{"compound": "δ′-NbN", "space_group": "P6₃/mmc", "system": "[0001] axis strained uniaxially by +0.8%", "method": "HSE12", "electronic DOS in a window of about ±0.2 eV centered on the Fermi energy [states/eV per atom]": 0.109, "energy relative to the unstrained structure [meV/atom]": 1.455, "uniaxial stress σ (positive in tension) [GPa]": 5.471}
{"compound": "InLiS", "space_group": "Cmcm", "method": "HSE06", "formation energy from the elements [eV per atom]": -0.89}
{"compound": "Pb₄SrSe₅", "space_group": "Immm", "method": "GAM", "volume [A^3/atom]": 32.5}
{"compound": "SiGe4C", "space_group": "P3m1", "method": "GFN1-xTB (tight binding)", "electronic DOS in a window of about ±0.2 eV centered on the Fermi energy [states/eV per atom]": 0.114}
{"compound": "Ir₂VTaO₈", "space_group": "Immm", "system": "ε_biax = +0.5% in the (001) plane", "method": "r²SCAN", "remark": "without LO-TO splitting", "top zone-centre optical mode [cm-1]": 818}
{"compound": "Al₃Ru₂", "space_group": "I4/mmm", "system": "shear strain of +3.38% between the [100] and [001] directions", "method": "r²SCAN", "remark": "without LO-TO splitting", "top zone-centre optical mode [cm-1]": 419}
{"compound": "brownmillerite-type In₂Sr₂O₅", "system": "[001] axis strained uniaxially by -1%", "method": "r²SCAN", "remark": "without LO-TO splitting", "top zone-centre optical mode [cm-1]": 697}
{"compound": "CdO", "space_group": "R3m", "system": "+2% uniaxial strain along [0001]", "method": "HSE06", "computed VBM–CBM gap [eV]": 1.05, "measured": "unstrained CdO (Fm-3m): optical gap = 2.1 eV (mostly optical values, may exceed electronic gap)"}
{"compound": "Cs2ThBr6", "space_group": "P-3m1", "method": "PBEsol", "volume [A^3/atom]": 37.7}
{"compound": "HgAcO₆I", "space_group": "P312", "system": "ε_biax = +1% in the (101̄0) plane", "method": "HSE06", "computed minimum vertical band gap [eV]": 3.131}
{"compound": "AlZnScO₄", "space_group": "R3m", "system": "[0001] axis strained uniaxially by -1.2%", "method": "PBEsol", "remark": "without LO-TO splitting", "top zone-centre optical mode [cm-1]": 713}
{"compound": "KPtF6", "space_group": "R-3", "method": "SevenNet-l3i5 (machine-learned potential)", "remark": "without LO-TO splitting", "top zone-centre optical mode [cm-1]": 553}
{"compound": "CoB", "space_group": "Cmcm", "system": "shear strain of +1.12% between the [010] and [100] directions", "method": "PBEsol", "remark": "without LO-TO splitting", "top zone-centre optical mode [cm-1]": 698}
{"compound": "PdCoGe₄", "space_group": "R3̄m", "system": "ε_biax = -1% in the (0001) plane", "method": "r²SCAN", "volume [A^3/atom]": 16.3}
{"compound": "Si₄Ge₃Sn", "space_group": "Cm", "system": "ε_biax = -3% in the (001) plane", "method": "PET-OMAD-S (machine-learned potential)", "energy relative to the unstrained structure [meV/atom]": 16.25, "mean in-plane normal stress in the tension-positive convention [GPa]": -3.769}
{"compound": "GeSiC₂", "space_group": "R3m", "method": "r²SCAN", "Debye characteristic temperature from elastic data [K]": 913.3}
{"compound": "monoclinic As₂Se₃", "system": "[001] axis strained uniaxially by -3%", "method": "rVV10", "remark": "without LO-TO splitting", "top zone-centre optical mode [cm-1]": 258}
{"compound": "Lu₂O₃", "space_group": "P3̄m1", "system": "at a pressure of 8 GPa", "method": "PBEsol", "remark": "without LO-TO splitting", "top zone-centre optical mode [cm-1]": 562, "measured": "Lu2O3 (Ia-3) at ambient pressure: highest zone-centre phonon = 612 cm⁻¹ (Raman)"}
{"compound": "MgSeO₄", "space_group": "I4̄", "system": "ε_biax = +0.75% in the (001) plane", "method": "PBEsol", "volume [A^3/atom]": 18.9}
{"compound": "Na₂FrAsSe₄", "space_group": "I4̄2m", "method": "PBEsol", "remark": "without LO-TO splitting", "top zone-centre optical mode [cm-1]": 284}
{"compound": "Li2ZrO3", "space_group": "C2/c", "method": "PBEsol", "volume [A^3/atom]": 11.9}
{"compound": "CaYB4", "space_group": "P6/mmm", "system": "on the lattice of CaScB4", "method": "revTPSS", "electronic DOS in a window of about ±0.2 eV centered on the Fermi energy [states/eV per atom]": 0.267}
{"compound": "Ag4SnSb", "space_group": "P4/mmm", "system": "+1% biaxial strain in the (110) plane", "method": "HSE06", "computed VBM–CBM gap [eV]": 0.00}
{"compound": "Pb6S5", "space_group": "C2/m", "system": "+2% biaxial strain in the (001) plane", "method": "HSE06", "energy relative to the unstrained structure [meV/atom]": 3.373, "mean in-plane normal stress in the tension-positive convention [GPa]": 0.970}
{"compound": "Pr₂LiS₃H", "space_group": "Immm", "method": "r²SCAN", "magnetic moment per atom [μB per atom]": 0.57}
{"compound": "tetragonal FeSi₂", "system": "[001] axis strained uniaxially by -1%", "method": "vdW-DF3-opt1", "electronic DOS in a window of about ±0.2 eV centered on the Fermi energy [states/eV per atom]": 0.396, "Fermi-surface average of vF [10⁵ m/s]": 2.228, "energy relative to the unstrained structure [meV/atom]": 1.647, "uniaxial stress σ (positive in tension) [GPa]": -4.372}
{"compound": "Ga₃PAs₂", "space_group": "I4̄m2", "system": "ε_biax = -1.2% in the (001) plane", "method": "LMBJ", "computed minimum vertical band gap [eV]": 1.989}
{"compound": "Rb₂TeS₂F₄", "space_group": "C2/m", "method": "r2SCAN+D4", "highest Γ-point phonon frequency of the simulation cell [cm-1]": 472.5}
{"compound": "Hf2GeN", "space_group": "P63/mmc", "method": "MS-PBEl", "electronic DOS in a window of about ±0.2 eV centered on the Fermi energy [states/eV per atom]": 0.340}
{"compound": "In₂ScBa", "space_group": "P4/mmm", "method": "PET-OMAD-S (machine-learned potential)", "remark": "without LO-TO splitting", "top zone-centre optical mode [cm-1]": 168}
{"compound": "VMo₂ZrSi₄", "space_group": "Pmm2", "method": "HSE06", "remark": "doubtful: it includes the strain energy of another functional's geometry", "formation energy from the elements [eV per atom]": -0.28}
{"compound": "NiNbSi", "space_group": "P4/nmm", "method": "r²SCAN", "lattice parameter a [Å]": 3.550, "c-axis lattice parameter [Å]": 6.415, "ρ [g/cm3]": 7.380, "average nearest-neighbour interatomic distance [Å]": 2.414, "avg. distance from Si to its 4 NNs [Å]": 2.297}